VCaTeO6 (P-31c) by r2SCAN+U => atomic volume 12.7 Å³/atom
MnSe2O5 (C2/c) by r2SCAN+U => atomic volume 14.2 Å³/atom [experimental value: MnSe2O5 (Pbcn): volume 14.21 Å³/atom (diffraction)]
Ga2SnTe (I-42d) by r2SCAN+rVV10 => atomic volume 29.5 Å³/atom
Zn2PBr (I-42d) by DFT-r2SCAN => atomic volume 23.4 Å³/atom
V5Sn3Li4O16 (P1) by r2SCAN+U+rVV10 => atomic volume 10.7 Å³/atom
NaBaBO3 (C2/m) by DFT-r2SCAN => atomic volume 13.5 Å³/atom [experimental value: volume 13.51 Å³/atom (diffraction)]
α-Ti3SiC2 by DFT-r2SCAN => atomic volume 12.0 Å³/atom [experimental value: volume 11.96 Å³/atom (diffraction)]
B2 GaCo by DFT-r2SCAN => atomic volume 11.7 Å³/atom [experimental value: volume 11.98 Å³/atom (diffraction)]
GaNa5Ge2 (Ibam) by DFT-r2SCAN => atomic volume 22.0 Å³/atom
NaCl-type SrSe by DFT-r2SCAN => atomic volume 30.9 Å³/atom [experimental value: volume 30.23 Å³/atom (diffraction)]
In2CuLiS4 (I-4) by r2SCAN+rVV10 => atomic volume 21.6 Å³/atom
rutile SnO2 by DFT-r2SCAN => atomic volume 12.1 Å³/atom [experimental value: volume 11.97 Å³/atom (diffraction)]
CoZr5 (Cmcm) by DFT-r2SCAN => atomic volume 21.0 Å³/atom
Th3Pd2Ge4 (C2/m) by DFT-r2SCAN => atomic volume 22.0 Å³/atom
PbNaRbO3 (Cmcm) by r2SCAN+rVV10 => atomic volume 17.4 Å³/atom
B2 AlFe, no spin by DFT-r2SCAN => atomic volume 11.5 Å³/atom [experimental value: AlFe (Pm-3m): volume 12.32 Å³/atom (diffraction)]